Computed values

BaNa2GeSSe3 (Cm), +2% biaxial strain in the (001) plane by hybrid DFT (HSE06) => lattice constant a 8.231 Å, lattice constant b 11.01 Å, lattice constant c 6.410 Å, density 3.888 g/cm³, mean distance to the nearest neighbour 2.545 Å, shortest distance from Se to its first shell of neighbours 2.356 Å
rhombohedral LaFeO3 (R-3c), +2% uniaxial strain along [11-20] by DFT (r2SCAN) (remark: doubtful: the cells may differ in a second way, such as a distortion that only some of them made, so their differences needn't come from the stated change) => lattice constant a 5.567 Å, lattice constant c 13.53 Å, shortest distance from La to its first shell of neighbours 2.396 Å, longest distance from La to its first shell of neighbours 3.073 Å
LiLa2TaO6 (P21/c), at 6 GPa by hybrid DFT (HSE06) => lattice constant a 5.544 Å, lattice constant b 5.652 Å, lattice constant c 9.579 Å, density 7.594 g/cm³, mean distance to the nearest neighbour 2.060 Å, shortest distance from Ta to its first shell of neighbours 1.966 Å [measured: LiLa2TaO6 (P21/c): a = 5.621, b = 5.776 Å (powder X-ray diffraction, on the paper's own axes)]
LiYbCd (P-6m2), -4.5% uniaxial strain along [11-20] by DFT (r2SCAN) => lattice constant a 4.942 Å, lattice constant c 10.89 Å, density 6.545 g/cm³, mean distance to the nearest neighbour 2.938 Å, shortest distance from Yb to its first shell of neighbours 3.271 Å, longest distance from Yb to its first shell of neighbours 3.638 Å
Au<sub>7</sub>Cu<sub>2</sub>In<sub>2</sub> (Immm, no. 71), (001) plane strained biaxially by -1.5% by DFT (r2SCAN) => lattice constant a 3.704 Å, lattice constant b 7.999 Å, lattice constant c 13.15 Å, density 14.80 g/cm³, mean distance to the nearest neighbour 2.719 Å, shortest distance from In to its first shell of neighbours 2.812 Å
Sc<sub>2</sub>CF<sub>2</sub> (R-3m, no. 166) by r²SCAN+D3(BJ) => lattice constant a 3.266 Å, lattice constant c 21.07 Å, density 3.581 g/cm³, mean distance to the nearest neighbour 2.211 Å, shortest distance from C to its first shell of neighbours 2.270 Å, longest distance from C to its first shell of neighbours 2.270 Å
Cu4Sb4Se3STe4 (Pm), -3% biaxial strain in the (001) plane by r²SCAN+D3(BJ) => lattice constant a 6.927 Å, lattice constant b 4.008 Å, lattice constant c 14.11 Å, density 6.532 g/cm³, mean distance to the nearest neighbour 2.648 Å, shortest distance from Te to its first shell of neighbours 2.586 Å
C<sub>10</sub>H<sub>8</sub>I<sub>2</sub>N<sub>2</sub>Pt (C2/c, no. 15), at 2 gigapascals by r²SCAN+D3(BJ) => lattice constant a 16.56 Å, lattice constant b 9.585 Å, lattice constant c 7.023 Å, density 3.808 g/cm³, mean distance to the nearest neighbour 1.300 Å, shortest distance from N to its first shell of neighbours 1.340 Å
Sr<sub>3</sub>Zn<sub>4</sub>Si<sub>2</sub> (C2/m, no. 12), at 3 gigapascals by DFT (r2SCAN) => lattice constant a 11.40 Å, lattice constant b 4.268 Å, lattice constant c 8.643 Å, density 4.693 g/cm³, mean distance to the nearest neighbour 2.716 Å, shortest distance from Si to its first shell of neighbours 2.443 Å
Pb<sub>2</sub>SnS<sub>3</sub> (Immm, no. 71), input symmetry Immm by DFT (PBEsol) => lattice constant a 4.132 Å, lattice constant b 5.850 Å, lattice constant c 12.41 Å, density 6.969 g/cm³, mean distance to the nearest neighbour 2.900 Å, shortest distance from Pb to another atom 2.926 Å
C<sub>8</sub>H<sub>18</sub>As<sub>2</sub>O<sub>4</sub> (C2/m, no. 12), at 1 gigapascals by HSE06+D3 => lattice constant a 12.85 Å, lattice constant b 6.713 Å, lattice constant c 7.797 Å, density 1.728 g/cm³, mean distance to the nearest neighbour 1.146 Å, shortest distance from As to its first shell of neighbours 1.511 Å
Cu<sub>3</sub>VSe<sub>4</sub> (Imm2, no. 44) by DFT (r2SCAN) => lattice constant a 7.701 Å, lattice constant b 7.900 Å, lattice constant c 10.99 Å, density 5.539 g/cm³, mean distance to the nearest neighbour 2.362 Å, shortest distance from Cu to another atom 2.362 Å
beta-TaNO (P2<sub>1</sub>/c, no. 14), at 5 gigapascals by hybrid DFT (HSE06) => lattice constant a 4.935 Å, lattice constant b 5.005 Å, lattice constant c 5.141 Å, density 11.19 g/cm³, mean distance to the nearest neighbour 2.013 Å, shortest distance from Ta to its first shell of neighbours 2.000 Å [measured: TaNO (P21/c): a = 4.968, b = 5.037, c = 5.185 Å (powder, on the paper's own axes)]
K₂CeAg₂S₄ (C2/m), -4.5% [001] uniaxial strain by DFT (r2SCAN) => lattice constant a 15.02 Å, lattice constant b 4.171 Å, lattice constant c 7.304 Å, density 4.328 g/cm³, mean distance to the nearest neighbour 2.690 Å, shortest distance from Ce to its first shell of neighbours 2.771 Å
Li<sub>6</sub>UO<sub>6</sub> (R-3m, no. 166), (0001) plane strained biaxially by +3% by DFT (r2SCAN) => lattice constant a 8.619 Å, lattice constant c 7.245 Å, density 4.015 g/cm³, mean distance to the nearest neighbour 1.980 Å, shortest distance from O to its first shell of neighbours 1.969 Å, longest distance from O to its first shell of neighbours 2.106 Å [measured: unstrained Li6UO6 (R-3m): a = 8.338, c = 7.352 Å (diffraction)]
NaAg3HfTe4 (P-43m) by hybrid DFT (HSE06) => lattice constant a 6.678 Å, density 5.772 g/cm³, mean distance to the nearest neighbour 2.800 Å, shortest distance from Te to its first shell of neighbours 2.724 Å, longest distance from Te to its first shell of neighbours 3.060 Å